Calculated properties

Ag3Cu2NiSn2 (space group Pm) by PBE -> atomic volume 16.8 Å³ per atom
Al₂Ga (space group P-3m1), +2.4% biaxial strain in the (0001) plane by r2SCAN (remark: doubtful: the k-mesh, or the interpolation on it, may be too coarse) -> atomic volume 16.6 Å³ per atom
AgIn (space group P-6m2), +1.5% uniaxial strain along [11-20] by PBE -> atomic volume 21.5 Å³ per atom
Cd₅S₂Se₂Te (space group I-4m2), +0.75% biaxial strain in the (100) plane by PET-MAD-S 1.6 (machine-learned potential) -> atomic volume 28.8 Å³ per atom
Ge₅SiN₈ (space group R-3m) by PET-MAD-S 1.6 (machine-learned potential) -> atomic volume 9.6 Å³ per atom
ZrHfSi₂O₈ (space group I-4m2), +2% biaxial strain in the (110) plane by PBEsol -> atomic volume 11.0 Å³ per atom
GeC (space group Pm) by PBE -> atomic volume 12.8 Å³ per atom
LiYS₂O₈ (space group Amm2), at 10 GPa by LDA -> atomic volume 10.1 Å³ per atom
tetragonal BiOI by PET-OMat-S+D3(BJ) (machine-learned potential) -> atomic volume 24.1 Å³ per atom; vs measured: volume = 24.16 Å³/atom (diffraction)
ferroelectric TaLiO₃, -1% uniaxial strain along [11-20] by PET-MAD-S 1.6 (machine-learned potential) -> atomic volume 10.4 Å³ per atom; vs measured: unstrained TaLiO3 (R3c): volume = 10.57 Å³/atom (293 K, diffraction)
tau-AlMn (space group P4/mmm) by LDA -> atomic volume 12.3 Å³ per atom
B₃PAsSb (space group P3m1) by PET-OMAD-S (machine-learned potential) -> atomic volume 14.3 Å³ per atom
Co₆NbTa (space group P-6m2), +1.2% uniaxial strain along [0001] by PET-OMat-S (machine-learned potential) -> atomic volume 12.1 Å³ per atom
hcp Cu (space group P6₃/mmc) by r2SCAN -> atomic volume 11.5 Å³ per atom; vs measured: Cu (Fm-3m): volume = 11.50 Å³/atom (diffraction)
TiMnLa₂O₆ (space group Fm-3m) by PET-OMat-S (machine-learned potential) -> atomic volume 12.6 Å³ per atom
zinc-blende HgTe by RPBE+U+SOC -> atomic volume 38.4 Å³ per atom; vs measured: volume = 33.85 Å³/atom (diffraction)
Mg2Mn2Ni11In7 (space group C2/m) by PBE -> atomic volume 15.1 Å³ per atom
Cu₂SSe (space group P3m1) by PBE -> atomic volume 19.0 Å³ per atom
CaPdF6 (space group R-3) by PBE (remark: doubtful) -> atomic volume 15.8 Å³ per atom; vs measured: volume = 14.18 Å³/atom (diffraction)
HfSi₃C₄ (space group P3m1) by PBE -> atomic volume 11.8 Å³ per atom
anatase (TiO₂), -1.5% biaxial strain in the (001) plane by rigid-ion Morse (force field) -> atomic volume 11.3 Å³ per atom; vs measured: unstrained TiO2 (I41/amd): volume = 11.36 Å³/atom (diffraction)
Ga₄TeSe₃ (space group P3m1), at 3 GPa by PET-OMat-S+D3(BJ) (machine-learned potential) -> atomic volume 23.9 Å³ per atom
Sn₂Si₃ (space group Cm), -1% biaxial strain in the (001) plane by PBEsol -> atomic volume 25.0 Å³ per atom
SrCaRu2O6 (space group I-42m), +2% biaxial strain in the (001) plane by PBEsol -> atomic volume 11.7 Å³ per atom
rhombohedral TiBaO₃ (space group R3m), -2% biaxial strain in the (0001) plane by revPBE -> atomic volume 13.4 Å³ per atom; vs measured: unstrained TiBaO3 (R3m): volume = 12.83 Å³/atom (diffraction)
In₄ClI₃ (space group P3m1) by LDA -> atomic volume 32.5 Å³ per atom
NiRu₂Ge₂Si (space group P3m1), at 3 GPa by PBEsol -> atomic volume 12.8 Å³ per atom
Si₂N₂O (space group Cmc2₁), +2% uniaxial strain along [001] by PBEsol -> atomic volume 12.2 Å³ per atom; vs measured: unstrained Si2N2O (Cmc21): volume = 11.70 Å³/atom (diffraction)
Sr2TiNbO6 (space group P4/mmm) by PBE -> atomic volume 12.8 Å³ per atom
MoW₂Ta₂ (space group Fmm2), -0.8% uniaxial strain along [001] by rev-vdW-DF2 -> atomic volume 16.5 Å³ per atom
SrCaTiSnO6 (space group I-4) by rigid-ion Morse (force field) -> atomic volume 12.3 Å³ per atom
Na3VP2Cl2 (space group Fmm2) by PBE -> atomic volume 28.8 Å³ per atom